Benchmark for Gd(NO3)3·6H2O (P-1)

Volume: expt.: 9.97 Å³/atom (173 K, diffraction) | calculated: r2SCAN+rVV10 9.43 Å³/atom
Formation energy: expt.: -3038 kJ/mol for Gd(NO3)3(H2O)6, or -1.016 eV/atom (formation enthalpy, triclinic); -3059.8 kJ/mol for Gd(NO3)3(H2O)6, or -1.023 eV/atom (formation enthalpy, hexahydrate) | calculated: r2SCAN+rVV10 -1.092 eV/atom
Density: expt.: 2.33 g/cm³; 2.332 g/cm³; 2.322 g/cm³ (triclinic) | calculated: r2SCAN+rVV10 2.56 g/cm³